DFT results

Task: estimate the r2SCAN result for Sc5Pd2Ga5 in Immm.
Answer: elongation of the Wulff polyhedron 1.16, flatness of the Wulff construction 1.01, largest {hkl} Wulff area fraction 20 %, average surface energy of the equilibrium crystal shape 1.373 J m⁻², E_f of a 5 nm nanoparticle -0.552 eV per atom and ECS sphericity 0.96

Q: What does vdW-DF-cx give for Nb2PtTe6 in C2/m?
A: The energy barrier for interlayer sliding is 7.82 meV/Å² and the barrier height for layer gliding (at the higher-barrier gap where there are two) is 7.82 meV/Å².

Task: estimate the r2SCAN+U+rVV10 result for Ni3Fe2(SeO3)6·2H2O in P-1.
Answer: energy of exfoliation 38.66 meV/Å²

Task: estimate the r2SCAN+rVV10 result for pyrochlore yttrium pyrogermanate in Fd-3m.
Answer: volumetric mass density 5.97 g/cm³, formation energy ΔEcp relative to the most competing phases -60 meV/atom and energy of cohesion 6.27 eV per atom

Task: estimate the r2SCAN, against HSE06's band edges result for a Mg self-interstitial in MgF2 (magnesium fluoride) in Pbcn.
Answer: depth of the defect's deepest level from the nearer band edge 2.45 eV

Q: What does r2SCAN give for Pd4InAs in Pnma?
A: The average volume per atom is 16.2 Å³/atom.

Q: What does r2SCAN give for LaCu4Al2 in I4/mmm?
A: The volumetric mass density is 6.76 g/cm³, the formation energy ΔEcp relative to the most competing phases is 37 meV/atom, the energy of cohesion is 4.13 eV per atom and the Fermi-level density of states is 0.40 per eV per atom.

Q: What does r2SCAN give for RhBe16Sn7Ge8As32 in P-4?
A: The average volume per atom is 20.8 Å³/atom.

Q: What does r2SCAN give for PbTe3 in P4/mmm?
A: The heat of formation is -0.19 eV per atom.

Q: What does r2SCAN give for the (001) surface plane of monoclinic strontium orthosilicate?
A: The VBM depth below vacuum is 4.46 eV.

Q: What does r2SCAN give for Ca11Al14O32 in C2 (remark: no self-trapped carrier was found)?
A: The energy gain on self-trapping of an excess electron is 0.00 eV.

Task: estimate the r2SCAN result for SrRu4Sb12 in Im-3.
Answer: computed band gap Eg 0.00 eV
Experiment gives SrRu4Sb12 (Im-3) a band gap of 0 eV (a metal, no gap).

Q: What does r2SCAN give for Ti2Mo3Si3 in I4/m?
A: The mean formation energy of a set of vacancies is 2.04 eV.

Task: estimate the r2SCAN result for a Ne interstitial defect in ZnGa in Cmcm (remark: for that concentration alone, with the framework broken).
Answer: Eb of one added Ne atom -1.58 eV

Q: What does r2SCAN give for Sc3Zr2In3 in Immm?
A: The elongation of the Wulff polyhedron is 1.1, the flatness of the Wulff construction is 1.217, the average surface energy of the equilibrium crystal shape is 1.25 J m⁻², the E_f of a 5 nm nanoparticle is -0.201 eV per atom and the ECS sphericity is 0.92.

Q: What does r2SCAN give for Pd4Au3Zn in P4/mmm?
A: The heat of formation is -0.24 eV per atom.

Q: What does r2SCAN give for the (012) surface of Pt2Al in Pnma?
A: The vacuum work function is 5.00 eV.

Q: What does r2SCAN (on a learned potential's structures, which DFT didn't relax again where its forces were small, with any size correction from that potential's own relaxations) give for Sr3MgSi2O8 (tristrontium magnesium disilicate) in C2/c (ion: Cu, by: interstitial, directions: 1) (remark: here with no correction for the supercell's size)?
A: The lowest energy barrier for long-range migration of interstitial Cu is 0.873 eV.

Task: estimate the HSE06 result for Cd2TeSe in P-4m2.
Answer: computed band gap Eg 1.32 eV

Q: What does r2SCAN give for the (101) surface plane of NiAl2 in I4/mmm (NSP calculation)?
A: The vacuum work function is 4.45 eV.

Q: What does r2SCAN+rVV10 give for La2Te2S in Cmc21?
A: The heat of formation is -2.07 eV per atom.

Task: estimate the r2SCAN result for Nd2FeCo17Si8 in Fmmm (remark: 4f moments left out).
Answer: maximum local magnetic moment 2.64 μ_B, magnetization 0.77 T, spin polarization ratio at the Fermi energy (absolute value) 53 % and energy change from FM to the most stable non-FM ordering 8 meV per magnetic atom

Q: What does r2SCAN give for a H interstitial defect in MnPd7P2 in I4/mmm?
A: The Eb of one added H atom is -0.19 eV, the volume change on inserting one H atom is 2.6 Å^3 and the change in total magnetization of the cell upon insertion of one H atom is 0.10 μ_B.

Task: estimate the r2SCAN+rVV10 result for RbInBi in P4/nmm.
Answer: volumetric mass density 5.74 g/cm³, formation energy ΔEcp relative to the most competing phases 45 meV/atom, energy of cohesion 2.39 eV per atom and Fermi-level density of states 0.29 per eV per atom